Computed values

ordered CdSe₀.₂₅Te₀.₇₅ (space group R3m) by r²SCAN+rVV10 => calculated smallest direct gap 0.782 eV
InGa3SeS3 (space group P3m1), -3% uniaxial strain along [0001], other dimensions held by r²SCAN0 => calculated smallest direct gap 2.838 eV
rutile manganese(II) fluoride by PBEsol+U => calculated smallest direct gap 3.558 eV [lab value: band gap 9.0 eV (rutile)]
In₂AlN₃ (space group P-3m1) by HSE06@PBE => calculated smallest direct gap 1.922 eV
barium stannate (BaSnO₃) (space group Imma), +1.6% axial strain in the [001] direction by PBE+D3 => calculated smallest direct gap 0.857 eV [lab value: unstrained BaSnO3 (cubic perovskite, Pm-3m): smallest direct gap 3.1 eV (single crystal, optical transmission)]
Bi2Te2S, sheet, +1% biaxial strain in its plane by PBE0@PBE => calculated smallest direct gap 2.290 eV
MgZnO2 (space group P4/mmm), +3% biaxial strain in the (001) plane, other dimensions held by WC => calculated smallest direct gap 2.302 eV [lab value: MgZnO2 (alloy, P63mc): band gap 4.5 eV (film)]
zinc-blende tin carbide (space group F-43m) by WC => calculated smallest direct gap 0.688 eV
AlBNAs (space group P-6m2), +1% biaxial strain in the (0001) plane by HSE06@PBE => calculated smallest direct gap 1.350 eV
gallium telluride (GaTe) (space group R3m) by HSE06@PBE => calculated smallest direct gap 0.869 eV [lab value: GaTe (P63/mmc): smallest direct gap 1.45 eV (film, optical transmission)]
Al2AsP (space group F-43m) by HSE06@PBE => calculated smallest direct gap 2.086 eV
InGa₃B₂P₆ (space group P3m1) by DFT (PBE) => calculated smallest direct gap 0.197 eV